Computed values

HSE06 run on Zr2CrHf2Mn in #63 (remark: doubtful: it relaxed to a cell whose proportions differ from the given one's by over 8%) finished: theoretical band gap = 0.0 eV
HSE06+D3(BJ) run on C14H14N4O6 in #2, at 1.5 GPa finished: theoretical band gap = 3.5 eV
r2SCAN+rVV10 run on Pb3SnS4 in Pmm2, -2.4% uniaxial strain along [010] finished: theoretical band gap = 0.0 eV
HSE06 run on Nb2VCr in #123 finished: theoretical band gap = 0.0 eV
PBEsol run on PrAgAl3 in I4mm, -0.75% biaxial strain in the (100) plane finished: theoretical band gap = 0.0 eV
HSE06 run on Pd2PtAl2 in #5 finished: theoretical band gap = 0.0 eV
LDA run on Hg4Zn4SeSTe6 in #1, under biaxial strain of +1.2% in the (001) plane finished: theoretical band gap = 0.0 eV
GW (G₀W₀@r2SCAN) run on MgBeMn2Te4 in #8, uniaxial strain ε = +4.5% along [010] finished: theoretical band gap = 3.1 eV
MS-B86bl run on Sc2TiZnN in #123, uniaxial strain ε = -1.5% along [001] finished: theoretical band gap = 0.0 eV
LDA run on CoMn in #156, under biaxial strain of -2.4% in the (10-10) plane finished: theoretical band gap = 0.0 eV
PBE0@PBE run on CuAu-ordered InGaP2, under biaxial strain of +1.2% in the (001) plane finished: theoretical band gap = 2.4 eV; vs experiment: InGaP2 (phase not stated): band gap = 1.83 eV (p-type layer in tandem cell)
r2SCAN run on ZrPt8 in #139 finished: theoretical band gap = 0.0 eV
HSE06 run on CoNi12Li3 in #123 finished: theoretical band gap = 0.0 eV
DD-PBE0 run on C4H3BrN2 in P21/c, at 2 GPa finished: theoretical band gap = 5.5 eV
HSE06+D3 run on As2SO2 in C2, +3% biaxial strain in the (001) plane finished: theoretical band gap = 3.6 eV
HSE06 run on orthorhombic FeSi2 finished: theoretical band gap = 1.6 eV; vs experiment: band gap = 0.85 eV (orthorhombic β, 298 K, direct)
DD-r2SCANH run on SrPbZn2O2S2 in P3m1, +2.4% uniaxial strain along [11-20], other dimensions held finished: theoretical band gap = 3.7 eV
r2SCAN run on NiMo5Ir2 in P-4m2 finished: theoretical band gap = 0.0 eV
r2SCAN run on CsYHgSe3 in #63, uniaxial strain ε = +1.5% along [010] finished: theoretical band gap = 1.8 eV; vs experiment: unstrained CsYHgSe3 (Cmcm): band gap = 2.54 eV (single crystal, (001) face, single-crystal optical absorption)
AM05 run on V2Pt3 in #71, under biaxial strain of -1.5% in the (100) plane finished: theoretical band gap = 0.0 eV
evGW0@PBEsol run on K2BiSbO4 in C2 finished: theoretical band gap = 3.1 eV
HSE06 run on tetragonal PdF2, rutile-type starting structure finished: theoretical band gap = 0.0 eV
HSE06+D3(BJ) run on C3H6N8 in #2, at 3 GPa finished: theoretical band gap = 5.2 eV
PBEsol run on Hf2ZrTiO8 in Pmm2 finished: theoretical band gap = 3.4 eV
HSE06 run on Cd3BeS2Te2 in #6 finished: theoretical band gap = 1.3 eV
HSE06+D3 run on HfTi2SnS8 in #156, at 2 GPa finished: theoretical band gap = 1.1 eV
HSE06 run on MgV5O12 in #5, uniaxial strain ε = +1% along [100] finished: theoretical band gap = 1.3 eV
HSEsol run on Hf2Te3OCl4 in #8 finished: theoretical band gap = 1.9 eV
r2SCAN+D3(BJ)-ATM run on C9H4Cl3IO in #2, at 1.5 GPa finished: theoretical band gap = 3.5 eV
LDA+U run on C14H24N2NiO15P4 in #15, at 4 GPa finished: theoretical band gap = 3.0 eV
HSE06+D3 run on SnPt2S4Se2 in #156, under biaxial strain of -0.75% in the (0001) plane finished: theoretical band gap = 1.4 eV
r2SCAN run on ScNb2Al4 in #139 finished: theoretical band gap = 0.0 eV